{"compound": "low cristobalite (SiO2)", "system": "+2% uniaxial strain along [001]", "method": "AM05", "atomic volume [Å³/atom]": 15.8, "experiment": "unstrained SiO2 (P41212): volume 14.36 Å³/atom (301 K, diffraction)"}
{"compound": "tetragonal CdMg3O4", "space_group": "P-4m2, no. 115", "method": "HSE", "lattice parameter a [angstrom]": 3.309, "length of lattice vector c [angstrom]": 9.400, "mass density [g/cm3]": 4.022, "average nearest-neighbor distance ⟨d_NN⟩ [angstrom]": 2.005}
{"compound": "Ta2Ni3Ir", "space_group": "R-3m", "method": "HSE", "computed bandgap energy [eV]": 0.00}
{"compound": "tetragonal TaNbSn", "space_group": "I4mm, no. 107", "method": "GGA-PBEsol", "ρ_0λ averaged over transport directions [10⁻¹⁶ Ω m²]": 15.86, "basal-plane ρλ [10⁻¹⁶ Ω m²]": 17.71, "(ρλ)_c [10⁻¹⁶ Ω m²]": 13.11, "Poisson's ratio ν_H in the Hill approximation": 0.281, "polycrystalline longitudinal elastic wave velocity v_l [km s⁻¹]": 4.992, "polycrystalline transverse sound velocity [km s⁻¹]": 2.756}
{"compound": "monoclinic Pb4Se2STe", "space_group": "Cm, no. 8", "system": "+1% uniaxial strain along [001]", "method": "GGA-PBEsol", "lowest zone-center optical phonon frequency (negative if imaginary) [cm^-1]": 34.46}
{"compound": "monoclinic Ba2Cu2HfSe3S2", "space_group": "C2/m, no. 12", "method": "r²SCAN", "conduction-band effective mass [m_0]": 0.42}
{"compound": "orthorhombic AlAsO4", "space_group": "Cmmm, no. 65", "method": "HSE", "computed bandgap energy [eV]": 3.67}
{"compound": "cubic ZrN", "system": "+6.75% shear strain between [001] and [110]", "method": "r²SCAN", "remark": "doubtful", "E(ε) − E(0) [meV atom⁻¹]": 20.10}
{"compound": "orthorhombic KLi2F3", "space_group": "Immm, no. 71", "system": "+0.8% biaxial strain in the (010) plane", "method": "HSE", "lowest zone-center optical phonon frequency (negative if imaginary) [cm^-1]": 123.8}
{"compound": "tetragonal Sr2ScSbO6", "space_group": "I4/m, no. 87", "system": "+1.6% biaxial strain in the (110) plane", "method": "DD-r²SCANH", "computed E_g^dir [eV]": 6.650}
{"compound": "rhombohedral TiSi5C6", "space_group": "R3, no. 146", "method": "PET-OMAD-S (machine-learned potential)", "bulk modulus [GPa]": 200}
{"compound": "cubic Ti6PdIn", "space_group": "Pm-3, no. 200", "method": "SCAN+rVV10", "computed bandgap energy [eV]": 0.00}